Calculated properties

| compound | space group | functional | remark | result | experimental value |
|---|---|---|---|---|---|
| Pb2ZnF6 | Aea2 | HSE06 hybrid DFT | - | net magnetization 0.00 Bohr magnetons per atom | - |
| Li₂HfN₂ | No. 51 | r2SCAN meta-GGA | - | net magnetization 0.00 Bohr magnetons per atom | - |
| SrGa₂ | No. 191 | DFT (PBE) | - | atomic volume 26.3 A^3/atom | - |
| K₂ZnPtF₆ | No. 225 | r2SCAN meta-GGA | - | net magnetization 0.00 Bohr magnetons per atom | - |
| ordered Zr₀.₅Ti₀.₅Al | No. 123 | r2SCAN meta-GGA | the magnetic order is undecided | max. atomic moment 0.12 μ_B; saturation magnetic polarisation Js 0.03 T; abs((N_↑ − N_↓)/(N_↑ + N_↓)) at EF 13 %; E(lowest non-FM order) − E(FM) 0.0 meV per magnetic atom | - |
| LaMg₃As₃ | No. 160 | r2SCAN with spin-orbit coupling | - | αR (CBM, r2SCAN) 0.05 eV Å; proportion of conduction band edge spin polarization along one axis, r2SCAN meta-GGA 91 %; r²SCAN-calculated overall uniaxial share of spin polarisation at the conduction band edge 38 %; valley splitting at the valence band maximum (r2SCAN) 0.000 meV | - |
| NdVO₄ | No. 141 | r2SCAN meta-GGA | - | formation enthalpy -3.25 eV atom⁻¹ | - |
| Cs2Co2O5 | Cmcm | r2SCAN+U | - | calculated Eg^dir 1.68 eV | - |
| CsV₂O₅ | No. 11 | r2SCAN meta-GGA | - | formation enthalpy -2.58 eV atom⁻¹ | - |
| SmGaSb₂ | No. 20 | r2SCAN meta-GGA | - | modulus of elasticity in shear 38.2 GPa; Young's modulus of elasticity 96 GPa | - |
| AuCu3-type ThSn₃ | - | r2SCAN meta-GGA | - | modulus of elasticity in shear 29 GPa; Young's modulus of elasticity 76 GPa | - |
| NaCaLaSb2 | P21/m | r2SCAN meta-GGA | - | formation enthalpy -1.12 eV atom⁻¹ | - |
| VRh₃Ge₄ | No. 6 | r2SCAN meta-GGA | - | net magnetization 0.00 Bohr magnetons per atom | - |
| CsAu | No. 225 | HSE06 hybrid DFT | - | calculated Eg 2.50 eV | CsAu (Pm-3m): band gap = 2.5 eV |
| BaCuGa3N4 | Cm | r2SCAN meta-GGA | - | r2SCAN high-frequency relative permittivity 7.48 | - |
| Li₂FeScO₄ | No. 74 | PBEsol+DMFT at 600 K | - | magnetic-ion contribution to the states at the poorer edge of that gap 42 % | - |
| LaHS | No. 194 | r2SCAN meta-GGA | - | r2SCAN high-frequency relative permittivity 6.71 | - |
| Fe3Co2Ga | P4/mmm | r2SCAN meta-GGA | - | max. atomic moment 3.05 μ_B; saturation magnetic polarisation Js 1.88 T; abs((N_↑ − N_↓)/(N_↑ + N_↓)) at EF 7 %; E(lowest non-FM order) − E(FM) 108 meV per magnetic atom | - |
| GdHO | No. 216 | r2SCAN meta-GGA | - | max. atomic moment 6.86 μ_B; saturation magnetic polarisation Js 0.00 T; E(lowest non-FM order) − E(FM) -6 meV per magnetic atom | - |
| BaBi₂S₄ | No. 36 | DFT (PBE) | - | formation enthalpy -0.90 eV atom⁻¹ | - |
| ScHfPt₂In | No. 136 | r2SCAN meta-GGA | - | atomic volume 19.1 A^3/atom | - |
| Mg₂TcO₄ | No. 15 | r2SCAN meta-GGA | - | formation enthalpy -2.36 eV atom⁻¹ | - |
| RbRu₂O₄F₃ | No. 8 | r2SCAN+rVV10 | - | mass density 4.86 g/cm³; ΔE vs. competing phases 81 meV per atom; atomization energy per atom 4.50 eV atom⁻¹ | - |
| Ba₂Fe₃NiAs₄ | No. 72 | r2SCAN meta-GGA | - | atomic volume 21.0 A^3/atom | - |